{"compound": "hcp Hf", "space_group": "P63/mmc", "method": "PET-OMat-S (machine-learned potential)", "V/N [A^3/atom]": 22, "observed": "volume 22.35 Å³/atom (diffraction)"}